First-principles data

Task: estimate the r2SCAN result for Sc3GeN (Pm-3m, No. 221) (P = 3 GPa).
Answer: volume 16.1 Å³/atom

Q: What does r2SCAN give for CuGePSe (R3m, No. 160) (under biaxial strain of -0.75% in the (10-10) plane)?
A: The volume is 20.2 Å³/atom.

Q: What does r2SCAN give for AgLi5S4 (C2/m, No. 12)?
A: The volume is 19.0 Å³/atom.

Task: estimate the PBEsol result for AlGaP2 (P3m1, No. 156) (under biaxial strain of +1% in the (0001) plane).
Answer: hole mass (harmonic mean over directions) 0.345 m_e, energy relative to the unstrained cell 2.236 meV/atom and mean in-plane stress, positive in tension 1.855 GPa

Q: What does SCAN0 give for SnBa6O8 (Fm-3m, No. 225) (under biaxial strain of -3% in the (001) plane)?
A: The calculated band gap is 3.58 eV.

Experimentally, VScO4 (I41/amd) has an optical gap of 3.49 eV (77 K, lowest band of the luminescence excitation spectrum).
Task: estimate the HSE06 result for zircon-type VScO4 (I41/amd, No. 141).
Answer: calculated band gap 4.23 eV

Task: estimate the HSE06 result for CsGeTaS5 (P-1) (+1.2% biaxial strain in the (001) plane).
Answer: calculated smallest direct gap 1.958 eV

Task: estimate the HSE06 result for HgPbCs2Cl6 (Fm-3m, No. 225) (uniaxial strain ∥ [111]: -3.6%, transverse dimensions constant) (remark: doubtful).
Answer: mean electron mass 0.28 m_e

Q: What does r²SCAN+D3(BJ) give for ZrSe2O6 (P-3m1, No. 164) (under biaxial strain of -1.5% in the (0001) plane)?
A: The mean electron mass is 0.89 m_e.

Q: What does HSE06 give for In6NSb2PAs2 (Cm, No. 8) (under biaxial strain of +2.4% in the (001) plane)?
A: The density of states within about 0.4 eV of the Fermi level is 0.075 states/eV per atom, the energy relative to the unstrained cell is 8.790 meV/atom and the mean in-plane stress, positive in tension is 2.126 GPa.

Task: estimate the MS-PBEl result for C7H5BrO2 (P21).
Answer: mean electron mass 4.23 m_e

Experimentally, unstrained W2B (I4/mcm) has a band gap of 0 eV (a metal, no gap).
Task: estimate the MS-PBEl result for W2B (I4/mcm) (-1.5% uniaxial strain along [001]).
Answer: calculated band gap 0.00 eV